First-principles data

* titanium tin sulfide TiSnS$_4$ (P$\bar{3}$m1, no. 164), Sb$_{Ti}$, 1/4 substitution: PBEsol0 calculated widest DOS gap near the Fermi level E$_F$ 0.264 eV, calculated highest occupied to lowest unoccupied eigenvalue gap 0.000 eV
* intermetallic PdNi(001) slab (C2/m, no. 12), 17.3 Å slab: LDA N(E) within ~0.2 eV of E$_F$ 1.620 states/eV per atom, spin polarisation in the vicinity of the Fermi level -76.14 %, maximum site-projected spin moment 0.814 Bohr magnetons
* Ge$_{11}$Si$_4$C (Pm, no. 6), neutral V$_{Si}$ (site 1 of 4), 32 atoms/cell: GGA-PBE N(E) within ~0.4 eV of E$_F$ 0.186 states/eV per atom
* BeGeAs$_2$(11$\bar{2}$0) slab (P3m1, no. 156), 9.5 Å slab: GGA-PBEsol specific surface energy 0.7 J m-2
* portlandite (CaH$_2$O$_2$), nanosheet, layer number N = 1: LDA EA 0.7 eV
* WMoSeTe$_3$ (P3m1, no. 156), neutral Mo$_{W}$, 24-atom simulation cell, with respect to the elemental phases: r²SCAN (remark: doubtful: it includes the strain energy of another functional's geometry) ΔE$_f$ -0.6 eV
* potassium sodium selenide KNaSe (F$\bar{4}$3m, no. 216), (110)-oriented surface, 12.9 Å slab: GGA-PBE EA 2.1 eV
* TaW (Cmmm), (100) surface, 6.5 Å film: GGA-PBEsol (remark: doubtful: it includes the strain energy of another functional's geometry) specific surface energy 4.1 J m-2
* hafnium tantalum carbide HfTa$_4$C$_5$ (Immm, no. 71), neutral C$_{i}$, 30-atom simulation cell, with respect to the elemental phases: GGA-PBE ΔE$_f$ 4.8 eV
* chalcopyrite CuGaSe2 (I-42d), (110) surface, 6.0 Å film: RPBE (remark: doubtful: it includes the strain energy of another functional's geometry) specific surface energy 0.2 J m-2
* MoVSeTe$_3$ (P3m1, no. 156), Br$_{Te}$ (site 1 of 3), 1/12 substitution: rev-vdW-DF2 ΔE$_{sub}$ -0.2 eV
* zirconium oxide Zr$_3$O (R$\bar{3}$c, no. 167): GGA-PBE N(E) within ~0.4 eV of E$_F$ 0.623 states/eV per atom
* Ga$_2$Al$_2$PAs$_3$ (P3m1, no. 156), neutral V$_{As}$ (next to 1 Al and 3 Ga), 32 atoms/cell: GGA-PBE average nearest-neighbor outward relaxation at the defect site -0.126 Å, maximum displacement of a host atom from its unrelaxed position 0.204 Å
* BiSbNi$_2$ (P$\bar{6}$m2, no. 187): SevenNet-l3i5 (machine-learned potential) volume per atom 19 Å³ per atom
* scandium indium selenide ScInSe$_3$ (P3m1, no. 156): r²SCAN calculated min. direct gap 1.345 eV
* VCrP$_2$Se$_8$ (C2, no. 5), nanosheet, thickness of 2 layers: r²SCAN+rVV10 EA 5.0 eV
* columbite TiO$_2$(001) slab, 4.9 Å slab: r²SCAN EA 4.4 eV [experiment: TiO2 (rutile, P42/mnm): electron affinity 4 eV (single crystal, vacuum-reduced n-type, derived using Au work function 4.9 eV, Au Schottky barrier height)]
* vanadium cobalt nitride VCo$_3$N (P4/mmm, no. 123): r²SCAN magnetic moment per atom 0.9 μB per atom
* Y$_2$Ni$_2$SiTe (R3m, no. 160): LDA E$_f$ -0.9 eV/atom
* nickel tin antimonide Ni$_3$Sn$_2$Sb$_2$ (C2/m, no. 12): LDA lattice parameter along the a axis 12.03 Å, unit-cell edge length b 3.991 Å, length of lattice vector c 5.169 Å, mass density 9.011 g cm⁻³, nearest-neighbor distance averaged over all atoms 2.531 Å, β (conventional cell) 102.6 deg
* InGaAlAs3 (P3m1), (11-20) surface, 6.2 Å film: r²SCAN calculated min. direct gap 0.926 eV
* PbTiO3 (I4/mcm): PBE0 calculated E$_g$ 3.5 eV
* AgCuAs₂Te₂ (Pmn2₁, orthorhombic): GGA-PBE N(E) within ~0.4 eV of E$_F$ 0.244 states/eV per atom
* η-AuSn4 (Ccce): GGA-PBE volume per atom 26 Å³ per atom [experiment: AuSn4 (Aea2): volume 24.84 Å³/atom (diffraction)]
* tin copper telluride Sn$_2$Cu$_5$Te$_7$ (C2, no. 5): GGA-PBEsol N(E) within ~0.4 eV of E$_F$ 0.271 states/eV per atom
* Mg$_3$ZnGe$_4$O$_{12}$ (C2, no. 5): MACE-MPA-0 (machine-learned potential) G$_{VRH}$ 61.14 GPa, Young's modulus E in the Hill approximation 155.9 GPa, largest normal-mode wavenumber at the simulation cell's Brillouin-zone center 795.6 cm⁻¹, formation energy referenced to the C2/c phases of MgGeO$_3$ and ZnGeO$_3$ 2.041 meV atom⁻¹, Hill-averaged Poisson ratio 0.275, v$_L$ (polycrystal) 6.603 km s⁻¹
* L12 Fe$_3$Ga(111) slab (Pm$\bar{3}$m, no. 221), 6.2 Å slab: GGA-PBE N(E) within ~0.2 eV of E$_F$ 1.071 states/eV per atom, spin polarisation in the vicinity of the Fermi level -62.44 %, maximum site-projected spin moment 2.533 Bohr magnetons
* intermetallic NbWMo(010) slab (Fmm2, no. 42), 6.8 Å slab: GGA-PBEsol nearest-neighbor distance averaged over all atoms 2.710 Å, slab thickness between the outermost nuclei 4.599 Å, separation of the closest pair of atoms 2.677 Å
* titanium tin selenide TiSnSe$_4$ (P2/m, no. 10), nanosheet, thickness of 4 layers: LDA N(E) within ~0.2 eV of E$_F$ 0.310 states/eV per atom
* SiO2 (Pna21), (010) surface, 7.1 Å film: HSE06@PBE calculated min. direct gap 5.560 eV [experiment: bulk SiO2 (P42/mnm): optical gap 8.75 eV (single crystal, 290 K, optical absorption threshold)]
* aluminum gallium arsenide AlGaAs$_2$ (Cm, no. 8), (010)-oriented surface, 17.9 Å slab: HSE06@PBE ionisation energy 5.5 eV
* β-RuP$_4$(001) slab, 18.6 Å slab: r²SCAN ionisation energy 5.2 eV